Simulation summary

* Sc2PbTiO6 (space group R3), +3.6% biaxial strain in the (0001) plane, other dimensions held: hybrid DFT (HSE06) calculated electronic band gap 3.7 eV
* MgTe (space group F-43m, No. 216), uniaxially strained by -1% along [110]: GLLB-SC calculated direct gap Eg,dir 4.432 eV; vs experiment: unstrained MgTe (F-43m): band gap 3.5 eV (quoted in the Experimental column of Table 1)
* RhScLa (space group P4/nmm, No. 129): PET-MAD-S 1.6 (machine-learned potential) (remark: doubtful: it relaxed to a cell whose proportions differ from the given one's by over 8%) bulk modulus 71 GPa
* RuAsP (space group Pmn21), +3% biaxial strain in the (001) plane: revPBE0 calculated electronic band gap 1.5 eV; vs experiment: unstrained RuAsP (phase not stated): optical gap 0.8 eV (298 K, approximate, sintered powder, diffuse reflectance)
* Mg2HfTiO6 (space group R3), +1.5% uniaxial strain along [0001]: DFT (r2SCAN) E_strain 1.818 meV atom⁻¹, tension-positive uniaxial stress 3.627 GPa
* MgZrIrCo (space group F-43m), -1.5% biaxial strain in the (110) plane: MACE-MPA-0 (machine-learned potential) E_strain 5.881 meV atom⁻¹, mean biaxial stress (tension positive) -4.069 GPa
* MoPt (space group P4/mmm): DFT (PBEsol) V/N 15 Å^3/atom
* CuCo3Mo2 (space group R-3m, No. 166): DFT (r2SCAN) (remark: doubtful: the cells may be in different spin or electronic states, so their differences needn't come from the stated change) DOS near EF (about ±0.2 eV) 0.841 states/eV per atom, modulus of rigidity (Hill average) 93.96 GPa, polycrystalline Young's modulus (Hill) 248.4 GPa, elastic stiffness coefficient c11 391.2 GPa, elastic stiffness coefficient c12 181.4 GPa, elastic stiffness coefficient c13 147.8 GPa